MgHg2Hf3Ti3Ag3 [Cmm2] by PET-OMat-S (machine-learned potential) => V/N 19.5 Å³ per atom
HfS3SeTi [#6], +1% isotropic strain within the (100) plane by HSE06+D3 => first-shell S bond distance (max.) 2.526 Å, ε_⊥ (normal to the (100) plane) -0.388 %
Cd6LaSc [#123], +1.6% isotropic strain within the (001) plane by PET-OMAD-S (machine-learned potential) => energy difference ΔE with respect to the unstrained lattice 1.761 meV/atom, average in-plane stress (tensile positive) 0.798 GPa
S [#136] by r2SCAN+rVV10 => V/N 22.9 Å³ per atom [experiment: S (Fddd): volume 25.78 Å³/atom (diffraction)]
Ge2Mg3O6Zn [#99] by HSE06 hybrid DFT => calculated energy band gap 1.69 eV
As4B3Ga3P2 [#156] by r2SCAN meta-GGA => electron effective mass 0.26 m_e
Co2GeSiZr [#107] by r2SCAN meta-GGA => density of states within about 0.4 eV of the Fermi energy 0.557 states/eV per atom
In2O6Pb3 [#139] by vdW-DF-cx => reciprocal of the direction-averaged inverse hole effective mass 1.284 m_e
As2C2F12N2Te4 [#14], at 1 GPa by r2SCAN+D3(BJ) => V/N 17.5 Å³ per atom
Hf5N4 [#87], -1.2% isotropic strain within the (110) plane by mBEEF (remark: doubtful: the k-mesh, or the interpolation on it, may be too coarse) => density of states within about 0.2 eV of the Fermi energy 0.432 states/eV per atom
Co2AgS4 [Fd-3m], at 5 GPa by r2SCAN meta-GGA => calculated energy band gap 0.00 eV
FeCo4Ni [P6/mmm] by PET-OMat-S (machine-learned potential) => lowest zone-centre optic mode frequency (negative when imaginary) -47.50 cm^-1